Formula, Symmetry, System, Method, Remark, Calculated energy band gap [eV], experiment
Sb2Te3, R-3m, under 3 GPa, PBE0, -, 0.00, "Sb2Te3 (rhombohedral, R-3m) at ambient pressure: band gap = 0.3 eV"
InB2P3, R3, -, HSE06@PBE, -, 1.17, -
GeSi2O6, C222, +0.8% biaxial strain in the (001) plane, HSE06@PBE, -, 6.58, -
Sn3CuAu2, P-3m1, -, PBE+D3(BJ), -, 0.00, -
Pb2Cs2Cl3I3, Pmm2, under 1.5 GPa, HSE06@PBE, -, 2.25, -
Pb2STe, P4/nmm, at 3 GPa, r2SCAN, -, 0.41, -
rutile SnO2, -, under uniaxial strain of +1.5% in the [001] direction, HSE06@PBE, -, 2.62, "unstrained SnO2 (tetragonal, P42/mnm): band gap = 3.6 eV"
TiSiO4, I-4, -, PBEsol, doubtful, 4.09, -
SnCO4, I-4, "(001) biaxial strain, ε = -1.2%", GW (G₀W₀@PBE), -, 4.64, -
GeBiSb3Se7, P3m1, -, r2SCAN, -, 0.25, -
c-ZrO2, -, -, PBE+SOC, -, 3.31, "band gap = 5.8 eV (cubic fluorite, indirect)"
SnZnO3, R3c, -, PBE0@PBE, -, 3.45, band gap = 3.4 eV
Al2InBN4, Pm, -, optB88-vdW, -, 2.09, -
LaIBr, P-6m2, -, optB88-vdW, -, 0.00, -
B2NP, P3m1, +1% uniaxial strain along [1-100], GW (G₀W₀@PBE), -, 1.08, -
CdHgCu2S4, P3m1, -, HSE06, -, 0.00, -
GaScYN3, P3m1, -, PBEsol, -, 0.71, -
vacancy-ordered double perovskite Rb2TeCl6, Fm-3m, "(001) biaxial strain, ε = -3.6%", LDA, -, 1.95, "unstrained Rb2TeCl6 (Fm-3m): optical gap = 2.38 eV (300 K, diffuse reflectance)"
ZrCo2Si2, I4/mmm, "(001) biaxial strain, ε = -2%", PBE, -, 0.00, -
CuBr-IV, P4/nmm, "+2.25% biaxial strain in the (001) plane, other dimensions held", PBE+D4, "doubtful: a control may not isolate what it is meant to, or may not be quite as described", 0.90, unstrained CuBr (F-43m): band gap = 3.08 eV (direct)
SnCaS2, R-3m, -, HSE06, -, 1.78, -
ordered W0.75Mo0.25O3, Pmm2, -, HSE06, -, 1.46, -
In2YN3, Immm, -, GW (G₀W₀@PBE), -, 0.68, -
Cu5W, P6322, under +5.4% shear between [1-100] and [11-20], PBEsol, -, 0.00, -
PdCs2Br3Cl, Amm2, -, PBEsol, -, 1.47, -
AlBN2, Pm, -, GW (G₀W₀@PBE), -, 2.94, -
AgLiO, P63/mmc, -, LDA, -, 0.00, -
TaBiPb2O6, Pmm2, under 1.5 GPa, HSE06@PBE, -, 2.37, -
SnNi4Zr, F-43m, -, rev-vdW-DF2, -, 0.00, -
CaCO3, Pnma, -, PBE, -, 4.76, -
MoW2NbS8, Imm2, -, GFN1-xTB (tight binding), -, 0.00, -
AlGaB2N4, Cm, "(001) biaxial strain, ε = +1.2%", PBEsol, -, 3.91, -